Computed values

Q: What does r²SCAN+D3(BJ) give for GaBiSe2Te in P3m1 (-0.8% biaxial strain in the (0001) plane)?
A: The a-axis lattice constant is 3.932 Å, the lattice parameter c is 9.923 Å, the ρ_calc is 7.051 g/cc, the ⟨dNN⟩ is 2.772 Å, the d_min(Ga–first shell) is 2.568 Å and the maximum distance from Ga to its first-shell neighbors is 2.789 Å.

Task: estimate the PBEsol+DMFT result for intermetallic Ni2AgCu2In in P-6m2.
Answer: largest long-lived d-shell local moment in the paramagnetic state 0.197 μ_B, maximum short-time (τ = 0) d-shell moment 0.994 μ_B and quasiparticle mass enhancement 1/Z 1.575

Task: estimate the LDA result for Hf3S5Te in P3m1 (+1.5% shear, axes [11-20] and [0001]).
Answer: density of states within about 0.2 eV of the Fermi energy 0.199 states/eV per atom

Task: estimate the GGA-PBEsol result for HfNbGe2 in P-6m2 (at 5 GPa).
Answer: density of states within about 0.2 eV of the Fermi energy 0.516 states/eV per atom and average Fermi velocity 5.203 10⁵ m/s

Q: What does SevenNet-0 (machine-learned potential) give for SnP2 (tin phosphide) in Pa-3?
A: The softest optical mode frequency at q = 0 (negative if unstable) is 55.21 1/cm.

Task: estimate the DD-PBE0 result for C2Cl4N3P in Cmcm.
Answer: computed direct gap Eg,dir 6.440 eV

Task: estimate the GGA-PBEsol result for intermetallic UPdSn in P6/mmm.
Answer: ρ_calc 12.85 g/cc, ⟨dNN⟩ 2.652 Å, a-axis lattice constant 4.973 Å, lattice parameter c 5.591 Å and min. NN distance for Pd 2.796 Å

Task: estimate the MACE-MPA-0 (machine-learned potential) result for ZrWN2 (zirconium tungsten nitride) in P-6.
Answer: volume per atom 11.6 Å^3/atom

Task: estimate the GGA-PBEsol result for NpGa3 in P4/mmm (+2.25% uniaxial strain along [110]) (remark: not the ground state).
Answer: volume per atom 18.6 Å^3/atom

Q: What does GGA-PBEsol give for Ge3ZrO8 in P-42m?
A: The volume per atom is 10.0 Å^3/atom.

Q: What does HSE give for intermetallic Ti3VMo4Pd4 in Amm2 (remark: doubtful: it includes the strain energy of another functional's geometry)?
A: The total energy with respect to the I4mm-ordered phase is -0.682 meV atom⁻¹.

Task: estimate the GGA-PBEsol result for Hg2GeTe4 in I-42m.
Answer: enthalpy of formation -0.08 eV/atom

Task: estimate the LDA result for HfSi5N8 in I-4.
Answer: enthalpy of formation -1.29 eV/atom

Q: What does HSEsol give for C4Cl6Ge2O4Ru in P21/c (1 GPa)?
A: The computed Eg is 4.31 eV.

In the lab, Bi2Te3 (R-3m) shows a volume of 33.87 Å³/atom (diffraction).
Q: What does GFN1-xTB (tight binding) give for rhombohedral Bi2Te3?
A: The volume per atom is 30.2 Å^3/atom.

Q: What does PET-OMat-S (machine-learned potential) give for Ag2CdSiSe2Te2 in Pc?
A: The polycrystalline shear modulus in the Voigt-Reuss-Hill approximation is 14.69 GPa, the aggregate Young's modulus Y (VRH) is 39.42 GPa, the highest zone-center phonon frequency of the computed cell is 375.9 1/cm, the total energy with respect to the Fmm2-ordered phase is -5.334 meV atom⁻¹, the isotropic Poisson ratio (VRH) is 0.342 and the polycrystalline longitudinal sound velocity is 3.349 km s⁻¹.